Tl2ZrSe3 (P21/m) by HSE06 => calculated min. direct gap 0.87 eV, calculated Eg^SOC 0.80 eV, calculated smallest direct gap including spin–orbit coupling (SOC) 0.83 eV
C9H11Cl3N2O3 (P-1) by HSE06 => calculated min. direct gap 4.91 eV, calculated Eg^SOC 4.86 eV
cubic LAO (Pm-3m) by HSE06 => calculated min. direct gap 5.02 eV, calculated Eg^SOC 4.85 eV; vs experimental value: LaAlO3 (R-3c): band gap = 5.6 eV (single crystal, optical measurement); LaAlO3 (phase not stated): band gap = 5.8 eV
NaLiS (P4/nmm) by GW (G₀W₀@r2SCAN) => calculated min. direct gap 5.35 eV, QP renormalization factor Z_VBM 0.78, QP weight at the CBM 0.83
Tl2GeTeO6 (R3) by HSE06 => calculated min. direct gap 3.24 eV, calculated Eg^SOC 3.04 eV, calculated smallest direct gap including spin–orbit coupling (SOC) 3.13 eV
NaEr(PO4)F (C2/m) by HSE06 (remark: 4f levels left out) => calculated min. direct gap 7.64 eV
marcasite-type iron diphosphide (Pnnm) by GW (G₀W₀@r2SCAN) => calculated min. direct gap 0.93 eV, QP renormalization factor Z_VBM 0.67, QP weight at the CBM 0.70
double perovskite Pb2MgTeO6 (Fm-3m) by HSE06 => calculated min. direct gap 4.22 eV, calculated Eg^SOC 3.82 eV, calculated smallest direct gap including spin–orbit coupling (SOC) 3.82 eV
Sr2Pt3O8 (C2/m) by HSE06 => calculated min. direct gap 2.93 eV, calculated Eg^SOC 2.90 eV, calculated smallest direct gap including spin–orbit coupling (SOC) 2.99 eV
aluminum monoxycarbide (I-42d) by HSE06 => calculated min. direct gap 3.28 eV, calculated Eg^SOC 2.84 eV
dysprosium aluminate (Pnma) by HSE06 (remark: 4f levels left out) => calculated min. direct gap 7.46 eV
ZnNiSnF6 (P312) by HSE06 => calculated min. direct gap 4.83 eV, calculated Eg^SOC 4.74 eV
Cu2Al2TeS3 (C2) by HSE06 => calculated min. direct gap 2.38 eV, calculated Eg^SOC 2.35 eV, calculated smallest direct gap including spin–orbit coupling (SOC) 2.35 eV
zinc rhodium oxide (Fd-3m) by GW (G₀W₀@r2SCAN) => calculated min. direct gap 2.33 eV, QP renormalization factor Z_VBM 0.72, QP weight at the CBM 0.76, calculated Eg^SOC 2.34 eV, calculated smallest direct gap including spin–orbit coupling (SOC) 2.34 eV; vs experimental value: optical gap = 2.1 eV (absorption onset, p-type), band gap = 2.2 eV (spinel, approximate value)
ScInSnBr6 (P312) by r2SCAN+rVV10 => calculated min. direct gap 2.38 eV, calculated Eg^SOC 2.23 eV
Y4GeO8 (Pnma) by HSE06 => calculated min. direct gap 5.01 eV, calculated Eg^SOC 5.01 eV